Crystal & Symmetry & measured & Method & Remark & Result \\
\hline
Zn(OH)$_2$·3H$_2$O & Cc & - & r²SCAN+rVV10 & - & cell volume per atom 7.2 Å3/atom \\
CsCuWS$_4$ & I-4 & - & PBE & - & mass per unit volume 4.12 g/cc; signed distance to the hull of all other phases (positive above) -24 meV/atom; cohesive energy of the solid 4.34 eV per atom \\
Mg(ClO$_4$)$_2$ & R-3 & Mg(ClO4)2 (P21/c): volume = 12.82 Å³/atom (296 K, diffraction) & r2SCAN & - & cell volume per atom 13.7 Å3/atom \\
IrPSe & Pca21 & - & rev-vdW-DF2 & - & net magnetization 0.00 μ_B/atom \\
LaPCl & P2$_1$/c & - & G₀W₀@r²SCAN (with r²SCAN's spin-orbit coupling added) & - & theoretical lowest direct G₀W₀ quasiparticle gap including SOC 2.17 eV; lowest direct bandgap relative to the fundamental bandgap (one-shot GW with spin-orbit interaction) 0.58 eV \\
K$_2$CdSn$_4$ & I-42m & - & r2SCAN & - & net magnetization 0.00 μ_B/atom \\
PbCrO3 & R-3 & - & r²SCAN+rVV10 & - & cell volume per atom 14.3 Å3/atom \\
Rb2Cd2Br5Cl & P4/m & - & PBEsol & - & theoretical min. direct gap 1.46 eV \\
Mo$_3$SiO$_8$ & P3m1 & - & HSE06 & - & theoretical bandgap energy 2.30 eV \\
Ag$_2$ReO$_4$ & I-42m & - & r2SCAN & - & formation energy from the elements -1.09 eV per atom \\
SrInCrO$_4$ & Pnma & - & a test of r²SCAN's magnetic order (no splitting calculated) & - & average altermagnetic splitting ⟨ΔE⟩ from HSE06 0.000 eV \\
Li$_3$Cu$_4$NiO$_8$ & C2/m & - & r2SCAN & - & cell volume per atom 9.0 Å3/atom \\
KCa$_7$ & Im-3m & - & r2SCAN & - & mass per unit volume 1.46 g/cc; signed distance to the hull of all other phases (positive above) 101 meV/atom; cohesive energy of the solid 1.83 eV per atom; electronic DOS g(E$_F$) 1.24 per eV per atom \\
CoCu$_2$Be$_2$ & P4/mmm & - & r2SCAN & - & net magnetization 0.00 μ_B/atom \\
C$_{12}$N$_8$S$_2$ & Pnnm & - & r²SCAN+D4 & - & net magnetization 0.00 μ_B/atom \\
RaLaCo$_2$O$_5$ & C2/m & - & r²SCAN+U & - & cell volume per atom 14.1 Å3/atom \\
DyRh2Be2 & P-3m1 & - & PBE & - & formation energy from the elements -0.32 eV per atom \\
Na$_3$MoCl$_6$ & P6$_3$/mcm & Na3MoCl6 (P-31c): volume = 25.05 Å³/atom (293 K, diffraction) & r²SCAN+rVV10 & - & cell volume per atom 26.6 Å3/atom \\
SrAlSiN$_3$ & Cc & - & an optimally tuned hybrid (PBE-based, with a spin-orbit correction) & - & theoretical lowest direct band gap minus fundamental band gap from the optimally tuned hybrid 0.13 eV \\
AlOCl & Pca2$_1$ & AlOCl (Pmmn): volume = 16.71 Å³/atom (diffraction) & r²SCAN+rVV10 & - & cell volume per atom 18.4 Å3/atom \\
cubic BaPbO3 & Pm-3m & density = 8.3 g/cm³ (perovskite) & PBE & - & mass per unit volume 7.92 g/cc; signed distance to the hull of all other phases (positive above) 36 meV/atom; cohesive energy of the solid 4.48 eV per atom; electronic DOS g(E$_F$) 0.21 per eV per atom \\
Na3PrS3 & R-3c & - & HSE06 & 4f levels left out & theoretical min. direct gap 2.66 eV \\
KCa(OH)3 & R3c & - & r²SCAN+rVV10 & - & cell volume per atom 12.2 Å3/atom \\
trirutile CoTa$_2$O$_6$ & - & - & PBE & - & maximum magnetic moment on an individual atom 2.49 Bohr magnetons; μ_0M_s 0.00 T; energy gain of the FM state over the most stable alternative spin configuration -7 meV per magnetic atom \\
PdSeCl & C2/m & - & r²SCAN+rVV10 & - & net magnetization 0.00 μ_B/atom \\
RaThBr$_6$ & C2/c & - & r²SCAN+rVV10 & - & cell volume per atom 37.3 Å3/atom \\
Rb$_2$PtSe$_2$ & Immm & - & PBE & - & mass per unit volume 5.70 g/cc; signed distance to the hull of all other phases (positive above) -57 meV/atom; cohesive energy of the solid 3.36 eV per atom \\
HfNi$_2$Si$_2$ & I4/mmm & - & r2SCAN & - & mass per unit volume 8.76 g/cc; signed distance to the hull of all other phases (positive above) -8 meV/atom; cohesive energy of the solid 5.78 eV per atom; electronic DOS g(E$_F$) 0.47 per eV per atom \\
RbMnCl$_3$ & P6$_3$/mmc & - & r²SCAN+U & - & cell volume per atom 27.2 Å3/atom \\
AgPS3 & C2/m & volume = 21.13 Å³/atom (diffraction) & r²SCAN+D4 & - & cell volume per atom 23.4 Å3/atom \\
NdRh6InB2 & P4/mmm & - & r2SCAN & 4f moments left out; the magnetic order is undecided & maximum magnetic moment on an individual atom 0.24 Bohr magnetons; μ_0M_s 0.08 T; abs(P(E$_F$)) 12 %; energy gain of the FM state over the most stable alternative spin configuration 0.4 meV per magnetic atom \\
InAsO$_4$·H$_2$O & P-1 & - & r²SCAN+rVV10 & - & net magnetization 0.00 μ_B/atom \\